Simulation summary

| formula | symmetry | system | measured | theory | remark | result |
|---|---|---|---|---|---|---|
| rock-salt CdTe | Fm-3m | - | CdTe (F-43m): volume = 34.01 Å³/atom (diffraction) | DFT (PBEsol) | - | mean atomic volume 26.8 Å^3/atom |
| B3Cr2W | C2/m | - | - | SevenNet-0 (machine-learned potential) | - | bulk modulus B 317 GPa |
| Bi2NiO6Si | R3 | - | - | MACE-MPA-0 (machine-learned potential) | without LO-TO splitting | highest optical phonon frequency at Γ 710 1/cm |
| Co3Mo4Ni5Sn4 | P-43m | - | - | SevenNet-0 (machine-learned potential) | without LO-TO splitting | highest optical phonon frequency at Γ 209 1/cm |
| AlAs3Ga3P | Cm | - | - | DFT (PBEsol) | - | theoretical energy gap 0.91 eV |
| NbO4Ru | Cmmm | - | - | AM05 | - | DOS within ~0.2 eV of EF 0.642 states/eV per atom; degree of spin polarisation around EF -40.70 %; maximum spin magnetic moment on a single atom 0.716 μB |
| GaN5Sc4 | I4/mmm | - | - | SCAN | doubtful: it includes the strain energy of another functional's geometry | E_form -1.78 eV atom⁻¹ |
| Au3Ga | Pm-3m | - | - | PET-OMat-S (machine-learned potential) | - | elastic stiffness constant C11 109.0 GPa; elastic stiffness constant C12 110.2 GPa; elastic stiffness constant C44 -6.71 GPa |
| CWZr | P3m1 | - | - | DFT (r2SCAN) | - | DOS within ~0.2 eV of EF 0.326 states/eV per atom; ⟨vF⟩ 2.229 10⁵ m/s; GH 104.4 GPa; Young's modulus (Voigt–Reuss–Hill average) 272.3 GPa; elastic stiffness constant C11 399.7 GPa; elastic stiffness constant C12 153.2 GPa |
| PbF2 (lead fluoride) | Fm-3m | - | Poisson's ratio = 0.333 (fluorite, single crystal, 300 K, Hill average of single-crystal constants, ultrasonic pulse), longitudinal speed of sound = 3.407 km/s (fluorite, single crystal, 298 K, Hill average of single-crystal constants, resonance), transverse speed of sound = 1.7 km/s (fluorite, 298 K, Hill average of single-crystal elastic constants, resonance), Debye temperature = 219 K (cubic) | DFT-LDA | - | Voigt-Reuss-Hill Poisson ratio ν_VRH 0.368; polycrystalline P-wave velocity 3.830 km/s; speed of sound (shear waves, polycrystal) 1.747 km/s; Debye temperature from elastic constants 231.0 K |
| SnSe2 (tin diselenide) | I-42d | - | SnSe2 (P-3m1): volume = 25.74 Å³/atom (diffraction) | PET-OMat-S (machine-learned potential) | - | mean atomic volume 34.6 Å^3/atom |
| Cd5HgS5Se | P3m1 | at 0.5 GPa | - | MACE-MPA-0 (machine-learned potential) | - | mean atomic volume 26.8 Å^3/atom |
| MoS4W | P-6m2 | uniaxial strain ∥ [11-20]: -2% | - | PBE+D3(BJ) | - | mean atomic volume 17.1 Å^3/atom |
| LiNaO6Ta2 | R3 | - | - | DFT (PBE) | - | unit-cell parameter a 5.398 Å; unit cell dimension c 13.89 Å; D_calc 6.931 g/cm3; average nearest-neighbour interatomic distance 2.001 Å; shortest O nearest-neighbour distance 1.930 Å; maximum distance from O to its first-shell neighbors 2.320 Å |
| CoO6Sr2Ti | P4/mmm | uniaxial strain ∥ [001]: +1.5% | - | DFT (PBEsol) | doubtful: the k-mesh, or the interpolation on it, may be too coarse | maximum spin magnetic moment on a single atom 1.266 μB |
| MgSnN2 | P3m1 | - | - | DFT (PBE) | doubtful | elastic stiffness constant C44 48.85 GPa; Voigt-Reuss-Hill Poisson ratio ν_VRH 0.286; polycrystalline P-wave velocity 6.212 km/s; speed of sound (shear waves, polycrystal) 3.401 km/s; Debye temperature from elastic constants 463.6 K |
| FeRu2V | Fm-3m | same cell size and shape as Ru2FeSn | - | DFT-LDA | - | DOS within ~0.2 eV of EF 0.942 states/eV per atom; ⟨vF⟩ 2.669 10⁵ m/s; degree of spin polarisation around EF -9.86 %; maximum spin magnetic moment on a single atom 3.048 μB |
| CoNi3Si8 | Cmmm | +0.8% uniaxial strain along [010] | - | DFT (r2SCAN) | - | DOS within ~0.4 eV of EF 0.157 states/eV per atom; elastic strain energy 0.350 meV atom⁻¹; uniaxial normal stress (compression negative) 1.171 GPa |
| As2Ge2STe4 | R3m | under biaxial strain of +2% in the (0001) plane | - | SCAN | - | theoretical direct band gap 0.426 eV |
| GeSi2 | Imma | - | - | GFN1-xTB (tight binding) | - | mean atomic volume 22.7 Å^3/atom |
| MoSe2Te2W | P-6m2 | under biaxial strain of +1.2% in the (0001) plane | - | HSE06@PBE | doubtful: the step to a band edge, which was taken from another method's bands, may not hold here | theoretical direct band gap 0.910 eV |
| C3Ta2Zr | P-3m1 | - | - | optB88-vdW | - | mean atomic volume 11.8 Å^3/atom |
| Al6Fe6Tm | Immm | - | - | DFT (PBE) | - | E_form -0.39 eV atom⁻¹ |
| GaInSe2 | R3m | uniaxial strain ∥ [11-20]: +2.4% | - | DFT-LDA | - | elastic strain energy 3.206 meV atom⁻¹; uniaxial normal stress (compression negative) 1.610 GPa |
| NaScF4 (sodium scandium tetrafluoride) | P-6 | under biaxial strain of -1% in the (11-20) plane | - | DFT (r2SCAN) | doubtful | mh* (harmonic average over directions) 5.638 m_0 |
| TiO2 (titanium dioxide) | Fd-3m | - | TiO2 (phase not stated): shear modulus = 113.54 GPa (single crystal, 298 K), Young's modulus = 283 GPa (298 K, isotropic average from single-crystal elastic constants) | PET-MAD-S 1.6 (machine-learned potential) | - | GH 15.06 GPa; Young's modulus (Voigt–Reuss–Hill average) 42.78 GPa |
| GePt2Si | P2_1/m | under biaxial strain of +1% in the (001) plane | - | DFT (PBE) | - | DOS within ~0.2 eV of EF 0.249 states/eV per atom |
| Hg6MgV | P-6m2 | - | - | BLYP | - | magnetic moment per atom 0.39 μB per atom |
| CoRu | Pm-3m | - | - | DFT (PBEsol) | - | magnetic moment per atom 0.76 μB per atom |
| Ge3La5 | P6_3/mcm | - | band gap = 0 eV (metallic, no gap) | DFT (PBE) | - | theoretical energy gap 0.00 eV |
| AsMnPt | P-62m | NM calculation | - | DFT-LDA | doubtful: it includes the strain energy of another functional's geometry | energy referenced to the solution from a ferromagnetic initial guess 603.1 meV per Mn atom |
| Al6TaTi | Cmmm | under biaxial strain of -1.5% in the (010) plane | - | DFT (r2SCAN) | - | maximum distance from Ti to its first-shell neighbors 2.856 Å; strain component in the direction normal to (010) 0.588 % |